Simulation summary

1. TaNb2WRu2 (space group P4mm): r2SCAN density of states within about 0.2 eV of the Fermi energy 0.803 states/eV per atom
2. CdGeAs2 (space group Aem2, No. 39): WC (remark: doubtful: it includes the strain energy of another functional's geometry) energy relative to the I-42d ordering 30.01 meV/atom
3. TiCr2Ga6 (space group C222, No. 21): SevenNet-l3i5 (machine-learned potential) formation energy per atom -0.2 eV per atom
4. WSSe, two-dimensional crystal, in-plane ε_xx = ε_yy = -1%: SCAN (remark: doubtful) E_vac − E_VBM 6.0 eV
5. Cu2GeO4 (space group I-42m, No. 121): SevenNet-l3i5 (machine-learned potential) (remark: doubtful: it relaxed to a cell whose proportions differ from the given one's by over 8%) Voigt–Reuss–Hill shear modulus 27.73 GPa, E_VRH 74.88 GPa, elastic tensor component C11 193.9 GPa, elastic tensor component C12 125.6 GPa, elastic tensor component C13 70.97 GPa, elastic tensor component C33 59.13 GPa
6. γ-TiAl (space group P4/mmm, No. 123), 1.5 GPa: PBE length of lattice vector a 2.812 angstrom, lattice parameter c 4.047 angstrom, density 3.884 g/cm³, average nearest-neighbor distance 2.812 angstrom, distance from titanium to the closest atom in its first coordination shell 2.812 angstrom, distance from titanium to the furthest atom in its first coordination sphere 2.837 angstrom [experimental value: TiAl (tetragonal P4/mmm): a = 2.826, c = 4.074 Å (phase in multiphase Dy-doped Ti-Al alloy, XRD Rietveld refinement); TiAl (γ, P4/mmm) at ambient pressure: density 3.7 g/cm³]
7. Ga2AlSb3 (space group I-4m2, No. 119): GW (G₀W₀@PBE) calculated energy gap 1.1 eV
8. zinc-blende SnC: PET-OMat-S (machine-learned potential) Voigt–Reuss–Hill shear modulus 87.62 GPa, E_VRH 211.0 GPa, elastic tensor component C11 198.3 GPa, elastic tensor component C12 78.99 GPa, elastic tensor component C44 113.4 GPa, isotropic Poisson ratio (VRH) 0.204
9. rutile GeO2 (space group P42/mnm, No. 136), +1% [001] uniaxial strain: HSE06@PBE calculated energy gap 3.3 eV [experimental value: unstrained GeO2 (rutile, P42/mnm): band gap 4.68 eV (10 K, optical absorption)]
10. Fe3Co2Ni2 (space group Cm, No. 8), +4.5% equibiaxial strain in (010), other strain components zero: MACE-MPA-0 (machine-learned potential) strain energy 55.10 meV/atom, average in-plane stress (tensile positive) 15.22 GPa
11. RuNi2Si6 (space group P-3m1, No. 164): revPBE (remark: doubtful: it includes the strain energy of another functional's geometry) formation energy per atom -0.3 eV per atom
12. Mg2CdZnS4 (space group Pm, No. 6), +0.75% (010) biaxial strain: PBEsol length of lattice vector a 6.925 angstrom, b-axis lattice constant 3.942 angstrom, lattice parameter c 6.965 angstrom, density 3.290 g/cm³, average nearest-neighbor distance 2.399 angstrom, distance from zinc to the closest atom in its first coordination shell 2.344 angstrom
13. WSeTe, sheet, +2% biaxial strain in its plane: rev-vdW-DF2 minimum optical phonon frequency ω_min at the Γ point (imaginary modes negative) 134.0 cm⁻¹
14. HgGaS2 (space group P-6m2): PBE+D3(BJ) formation energy per atom -0.3 eV per atom
15. HfSi5N8 (space group I-4, No. 82): TPSS calculated E_g (direct) 3.584 eV
16. GaBPAs (space group R3m, No. 160): r2SCAN calculated energy gap 1.0 eV